DFT results

hexagonal SZn, +1.2% shear strain between [1-100] and [11-20] by r²SCAN => mh* (harmonic average over directions) 0.447 m_e, strain energy Es 0.267 meV atom⁻¹, σ_shear 0.391 GPa; vs lab value: unstrained SZn (P63mc): hole mass 1.4 m_e (along c, top)
Sn3Ge2SiN8 (R3m), +0.5% uniaxial strain along [1-100] by GGA-PBEsol => mh* (harmonic average over directions) 0.643 m_e, strain energy Es 0.232 meV atom⁻¹, applied uniaxial stress (σ > 0 for tension) 1.773 GPa
O8SiSn2Zn2 (C2/m) by r²SCAN (remark: doubtful) => mh* (harmonic average over directions) 3.436 m_e
MoSe2 (P-6m2), at 1 GPa by r2SCAN+rVV10 => mh* (harmonic average over directions) 0.983 m_e; vs lab value: MoSe2 (phase not stated): hole mass 0.75 m_e (monolayer, spin-resolved, heavier of two spin-split valence bands)
MgCu2SiSSe3 (Cm), -1.6% biaxial strain in the (001) plane by WC => mh* (harmonic average over directions) 0.456 m_e
Mg8SSe7 (P3m1) by GGA-PBEsol => mh* (harmonic average over directions) 0.689 m_e
C4H4I2HgN2 (C2/c), on the lattice of C4H4Br2HgN2 by DFT-LDA => mh* (harmonic average over directions) 0.361 m_e
hexagonal HgO, +2% uniaxial strain along [11-20] by HSE06+D3 (remark: doubtful) => mh* (harmonic average over directions) 1.607 m_e
Pb4GeSe3Te2 (R-3m) by GGA-PBEsol (remark: doubtful: the gap is so narrow that the bands may be inverted) => mh* (harmonic average over directions) 0.096 m_e
NaCu2VTe4 (P-42m) by r²SCAN (remark: doubtful) => mh* (harmonic average over directions) 0.498 m_e
Bi2O4Sr (C2/m), -2% biaxial strain in the (100) plane by BLYP+D3 => mh* (harmonic average over directions) 1.820 m_e
ordered inverse spinel O4TiZn2 by GGA-PBEsol (remark: doubtful) => mh* (harmonic average over directions) 1.650 m_e
C27H22N2O (P-1), at 3 GPa by DFT-LDA => mh* (harmonic average over directions) 1.984 m_e
Ga2Al4As5P (P3m1) by r²SCAN => mh* (harmonic average over directions) 0.250 m_e, 50th-percentile optical transition energy 4.740 eV
KPH (P1), -3% uniaxial strain along [100] by r²SCAN (remark: doubtful: it relaxed to a cell whose proportions differ from the given one's by over 8%) => mh* (harmonic average over directions) 1.986 m_e, strain energy Es 1.471 meV atom⁻¹, applied uniaxial stress (σ > 0 for tension) -0.541 GPa
Ba3O4Zn (R-3c) by r²SCAN => mh* (harmonic average over directions) 1.084 m_e
Cd2Mg2S5Zn (P1), P1 order with 60% unlike pairs by r²SCAN => mh* (harmonic average over directions) 0.569 m_e, energy per atom referenced to the Cm atomic arrangement -1.956 meV atom⁻¹
C18H4Cl4N4S4 (P-1), at 2 GPa by TASK => mh* (harmonic average over directions) 0.980 m_e
Ge4N8SiSn (I-4) by SCAN (remark: doubtful) => mh* (harmonic average over directions) 1.506 m_e
Xe (Fm-3m), at 4.5 GPa by revTPSS => mh* (harmonic average over directions) 0.805 m_e
Ga3Ge2O14Sr3Ta (P321), +3% biaxial strain in the (0001) plane by r²SCAN (remark: doubtful) => mh* (harmonic average over directions) 3.052 m_e
AuCl4Na (C2/c) by SCAN+rVV10 (remark: doubtful) => mh* (harmonic average over directions) 2.272 m_e
Cu2O2Pb2S2Zn (I4/mmm) by r²SCAN => mh* (harmonic average over directions) 0.813 m_e
C10H6Te2 (P-1), -3.6% biaxial strain in the (001) plane by rVV10 => mh* (harmonic average over directions) 1.262 m_e, strain energy Es 3.410 meV atom⁻¹, half-trace of the in-plane stress tensor (compression negative) -1.450 GPa